Calculated properties

When Cr2WMoN4 (P3m1) (-1.2% biaxial strain in the (0001) plane) is calculated with GGA-PBEsol (remark: doubtful), the V/N is 8.8 Å^3/atom. In experiments on KNbO3 (Amm2), the volume is 12.94 Å³/atom (diffraction). When KNbO3 (Amm2) is calculated with r²SCAN, the V/N is 13.3 Å^3/atom.